{"compound": "Hf2InC MAX phase", "space_group": "P63/mmc, no. 194", "system": "at 16 GPa", "method": "r2SCAN", "lattice constant a [Å]": 3.214, "lattice constant c [Å]": 14.32, "density [g/cm³]": 12.54, "mean distance to the nearest neighbour [Å]": 2.414, "shortest distance from Hf to its first shell of neighbours [Å]": 2.217, "longest distance from Hf to its first shell of neighbours [Å]": 2.217, "expt.": "Hf2InC (MAX phase, P63/mmc) at ambient pressure: a = 3.3, c = 14.73 Å; Hf2InC (P63/mmc) at ambient pressure: density 11.57 g/cm³ (theoretical density from lattice parameters)"}
{"compound": "orthorhombic ZnSiN2", "space_group": "Pna21, no. 33", "system": "-0.5% (001) biaxial strain", "method": "r2SCAN", "lattice constant a [Å]": 5.209, "lattice constant b [Å]": 6.222, "lattice constant c [Å]": 5.034, "density [g/cm³]": 4.946, "mean distance to the nearest neighbour [Å]": 1.807, "shortest distance from Zn to its first shell of neighbours [Å]": 2.022, "expt.": "ZnSiN2 (Pna21): a = 5.246, b = 6.28, c = 5.022 Å (powder XRD, on the paper's own axes)"}
{"compound": "ordered Al0.5Sc0.5N", "space_group": "C2/m, no. 12", "system": "-3% (100) biaxial strain", "method": "r2SCAN", "lattice constant a [Å]": 15.85, "lattice constant b [Å]": 2.942, "lattice constant c [Å]": 5.128, "density [g/cm³]": 4.390, "mean distance to the nearest neighbour [Å]": 2.076, "shortest distance from Al to its first shell of neighbours [Å]": 2.015}
{"compound": "Na2TiTeO6", "space_group": "R3, no. 146", "method": "HSE06", "lattice constant a [Å]": 5.213, "lattice constant c [Å]": 15.85, "density [g/cm³]": 4.240, "mean distance to the nearest neighbour [Å]": 1.992, "shortest distance from Ti to its first shell of neighbours [Å]": 1.917, "longest distance from Ti to its first shell of neighbours [Å]": 2.024}
{"compound": "KSrI3", "space_group": "Cmcm, no. 63", "method": "r2SCAN", "lattice constant a [Å]": 4.744, "lattice constant b [Å]": 15.52, "lattice constant c [Å]": 12.02, "density [g/cm³]": 3.809, "mean distance to the nearest neighbour [Å]": 3.330, "shortest distance from Sr to its first shell of neighbours [Å]": 3.266}
{"compound": "BaMgO2", "space_group": "P4/nmm", "method": "HSE06", "lattice constant a [Å]": 3.927, "lattice constant c [Å]": 7.787, "density [g/cm³]": 5.356, "mean distance to the nearest neighbour [Å]": 2.185, "shortest distance from Mg to its first shell of neighbours [Å]": 2.028, "longest distance from Mg to its first shell of neighbours [Å]": 2.058}
{"compound": "ScInGa2N4", "space_group": "R-3m", "method": "PBEsol", "lattice constant a [Å]": 3.121, "lattice constant c [Å]": 30.23, "density [g/cm³]": 6.941, "mean distance to the nearest neighbour [Å]": 2.175, "shortest distance from Sc to its first shell of neighbours [Å]": 2.204, "longest distance from Sc to its first shell of neighbours [Å]": 2.204}
{"compound": "ordered Sc0.5In0.5N", "space_group": "R-3m, no. 166", "system": "-0.75% (0001) biaxial strain", "method": "PBEsol", "lattice constant a [Å]": 3.211, "lattice constant c [Å]": 31.52, "density [g/cm³]": 6.648, "mean distance to the nearest neighbour [Å]": 2.258, "shortest distance from Sc to its first shell of neighbours [Å]": 2.225, "longest distance from Sc to its first shell of neighbours [Å]": 2.256}
{"compound": "TaRhCoZn", "space_group": "I-4m2, no. 119", "system": "at 5 GPa", "method": "r2SCAN", "lattice constant a [Å]": 3.986, "lattice constant c [Å]": 6.697, "density [g/cm³]": 12.74, "mean distance to the nearest neighbour [Å]": 2.603, "shortest distance from Rh to its first shell of neighbours [Å]": 2.603, "longest distance from Rh to its first shell of neighbours [Å]": 2.819}
{"compound": "Sc2In2AlN5", "space_group": "R-3m", "system": "at 3 GPa", "method": "r2SCAN", "lattice constant a [Å]": 3.168, "lattice constant c [Å]": 38.49, "density [g/cm³]": 6.202, "mean distance to the nearest neighbour [Å]": 2.216, "shortest distance from In to its first shell of neighbours [Å]": 2.284, "longest distance from In to its first shell of neighbours [Å]": 2.288}
{"compound": "L21 VNi2Ga", "method": "r2SCAN", "lattice constant a [Å]": 5.741, "density [g/cm³]": 8.356, "mean distance to the nearest neighbour [Å]": 2.486, "expt.": "a = 5.806 Å (diffraction)"}
{"compound": "Ta2NbRu2Cu", "space_group": "P4mm, no. 99", "method": "PBEsol", "lattice constant a [Å]": 3.023, "lattice constant c [Å]": 10.06, "density [g/cm³]": 13.02, "mean distance to the nearest neighbour [Å]": 2.685}
{"compound": "Ga2AlN2P", "space_group": "Imm2, no. 44", "method": "r2SCAN", "lattice constant a [Å]": 3.391, "lattice constant b [Å]": 10.14, "lattice constant c [Å]": 4.789, "density [g/cm³]": 4.548, "mean distance to the nearest neighbour [Å]": 1.989, "mean distance from P to its 4 nearest neighbours [Å]": 2.296}
{"compound": "LaBN2", "space_group": "R-3m, no. 166", "system": "-1.5% (10-10) biaxial strain", "method": "r2SCAN", "lattice constant a [Å]": 3.955, "lattice constant c [Å]": 14.80, "density [g/cm³]": 4.479, "mean distance to the nearest neighbour [Å]": 1.632, "shortest distance from B to its first shell of neighbours [Å]": 1.334, "longest distance from B to its first shell of neighbours [Å]": 1.334}
{"compound": "CaMg2Sb2", "space_group": "P-3m1", "system": "+3% biaxial strain in the (0001) plane", "method": "PBEsol", "lattice constant a [Å]": 4.782, "lattice constant c [Å]": 7.314, "density [g/cm³]": 3.808, "mean distance to the nearest neighbour [Å]": 2.974, "shortest distance from Sb to its first shell of neighbours [Å]": 2.899, "longest distance from Sb to its first shell of neighbours [Å]": 3.274, "expt.": "unstrained CaMg2Sb2 (Al2CaSi2 type, P-3m1): density 3.95 g/cm³ (direct density measurement); unstrained CaMg2Sb2 (P-3m1): a = 4.649, c = 7.561 Å (polycrystal, powder X-ray diffraction)"}
{"compound": "Cd3Zn2Se2Te3", "space_group": "R3m", "system": "+0.75% biaxial strain in the (0001) plane", "method": "HSE06", "lattice constant a [Å]": 4.435, "lattice constant c [Å]": 53.70, "density [g/cm³]": 5.494, "mean distance to the nearest neighbour [Å]": 2.645, "shortest distance from Se to its first shell of neighbours [Å]": 2.470, "longest distance from Se to its first shell of neighbours [Å]": 2.694}
{"compound": "RuCoPbO6", "space_group": "P312, no. 149", "system": "at 6 GPa", "method": "r2SCAN", "lattice constant a [Å]": 4.960, "lattice constant c [Å]": 4.577, "density [g/cm³]": 7.886, "mean distance to the nearest neighbour [Å]": 1.910, "shortest distance from Co to its first shell of neighbours [Å]": 1.866, "longest distance from Co to its first shell of neighbours [Å]": 1.866}
{"compound": "ordered In0.5Al0.5P", "space_group": "P-4m2, no. 115", "system": "+1% (001) biaxial strain", "method": "r2SCAN", "lattice constant a [Å]": 4.054, "lattice constant c [Å]": 5.628, "density [g/cm³]": 3.658, "mean distance to the nearest neighbour [Å]": 2.433, "shortest distance from In to its first shell of neighbours [Å]": 2.543, "longest distance from In to its first shell of neighbours [Å]": 2.543}
{"compound": "Ti3IrRhIn3", "space_group": "P-6, no. 174", "method": "r2SCAN", "lattice constant a [Å]": 7.310, "lattice constant c [Å]": 3.047, "density [g/cm³]": 9.224, "mean distance to the nearest neighbour [Å]": 2.731}
{"compound": "AlB2-type CrB2", "system": "+0.75% (11-20) biaxial strain", "method": "r2SCAN", "lattice constant a [Å]": 2.996, "lattice constant c [Å]": 3.079, "density [g/cm³]": 5.134, "mean distance to the nearest neighbour [Å]": 1.918, "shortest distance from Cr to its first shell of neighbours [Å]": 2.308, "longest distance from Cr to its first shell of neighbours [Å]": 2.320, "expt.": "unstrained CrB2 (P6/mmm): density 5.22 g/cm³ (pycnometry); unstrained CrB2 (θ, AlB2 type, P6/mmm): a = 2.969, c = 3.066 Å"}
{"compound": "MgBeSn2P2As2", "space_group": "P1, no. 1", "method": "HSE06", "lattice constant a [Å]": 5.699, "lattice constant b [Å]": 5.704, "lattice constant c [Å]": 7.009, "density [g/cm³]": 4.278, "mean distance to the nearest neighbour [Å]": 2.347, "shortest distance from Be to its first shell of neighbours [Å]": 2.197}
{"compound": "ThTeF2", "space_group": "Pmmn, no. 59", "system": "-1.6% [001] uniaxial strain", "method": "HSE06", "lattice constant a [Å]": 4.206, "lattice constant b [Å]": 5.828, "lattice constant c [Å]": 6.280, "density [g/cm³]": 8.578, "mean distance to the nearest neighbour [Å]": 2.644, "shortest distance from Te to its first shell of neighbours [Å]": 3.214}
{"compound": "antiperovskite Y3SnC", "method": "r2SCAN", "lattice constant a [Å]": 4.887, "density [g/cm³]": 5.654, "mean distance to the nearest neighbour [Å]": 2.646, "mean distance from Sn to its 12 nearest neighbours [Å]": 3.456}
{"compound": "ordered Ge0.25Si0.75", "space_group": "P-4m2, no. 115", "system": "at 0.5 GPa", "method": "r2SCAN", "lattice constant a [Å]": 3.877, "lattice constant c [Å]": 5.476, "density [g/cm³]": 3.165, "mean distance to the nearest neighbour [Å]": 2.365, "shortest distance from Ge to its first shell of neighbours [Å]": 2.389, "longest distance from Ge to its first shell of neighbours [Å]": 2.389}
{"compound": "TiSn3S8", "space_group": "P2/m, no. 10", "method": "rVV10", "lattice constant a [Å]": 5.790, "lattice constant b [Å]": 3.666, "lattice constant c [Å]": 12.85, "density [g/cm³]": 4.022, "mean distance to the nearest neighbour [Å]": 2.555, "β of the conventional cell [°]": 90.88}
{"compound": "Ga3VO7", "space_group": "R3m, no. 160", "system": "+1% (11-20) biaxial strain", "method": "r2SCAN", "lattice constant a [Å]": 8.113, "lattice constant c [Å]": 7.010, "density [g/cm³]": 4.687, "mean distance to the nearest neighbour [Å]": 1.800, "shortest distance from Ga to its first shell of neighbours [Å]": 1.860, "longest distance from Ga to its first shell of neighbours [Å]": 2.045}
{"compound": "Bi3InS6", "space_group": "R3m", "system": "+4.5% biaxial strain in the (0001) plane", "method": "r²SCAN+D3(BJ)", "lattice constant a [Å]": 4.135, "lattice constant c [Å]": 52.93, "density [g/cm³]": 5.936, "mean distance to the nearest neighbour [Å]": 2.758, "shortest distance from Bi to its first shell of neighbours [Å]": 2.740, "longest distance from Bi to its first shell of neighbours [Å]": 3.002}
{"compound": "MgPbSnS3", "space_group": "P3m1, no. 156", "method": "r2SCAN", "lattice constant a [Å]": 3.991, "lattice constant c [Å]": 9.991, "density [g/cm³]": 5.379, "mean distance to the nearest neighbour [Å]": 2.792}
{"compound": "AlSiCN", "space_group": "P3m1", "system": "-1.5% biaxial strain in the (11-20) plane", "method": "r2SCAN", "lattice constant a [Å]": 3.060, "lattice constant c [Å]": 4.944, "density [g/cm³]": 3.322, "mean distance to the nearest neighbour [Å]": 1.829, "shortest distance from Si to its first shell of neighbours [Å]": 1.793, "longest distance from Si to its first shell of neighbours [Å]": 1.862}
{"compound": "Zr3TiSe2Te6", "space_group": "P2/m", "system": "+2% biaxial strain in the (001) plane", "method": "r²SCAN+D3(BJ)", "lattice constant a [Å]": 9.610, "lattice constant b [Å]": 3.960, "lattice constant c [Å]": 9.395, "density [g/cm³]": 5.782, "mean distance to the nearest neighbour [Å]": 2.769, "shortest distance from Se to its first shell of neighbours [Å]": 2.689}
{"compound": "Cu2In2S3Te", "space_group": "C2", "method": "r2SCAN", "lattice constant a [Å]": 12.78, "lattice constant b [Å]": 5.712, "lattice constant c [Å]": 5.679, "density [g/cm³]": 5.184, "mean distance to the nearest neighbour [Å]": 2.394, "β of the conventional cell [°]": 116.2}
{"compound": "SnSi3", "space_group": "P-6m2", "method": "r2SCAN", "lattice constant a [Å]": 4.024, "lattice constant c [Å]": 13.37, "density [g/cm³]": 3.595, "mean distance to the nearest neighbour [Å]": 2.421, "shortest distance from Sn to its first shell of neighbours [Å]": 2.529, "longest distance from Sn to its first shell of neighbours [Å]": 2.606}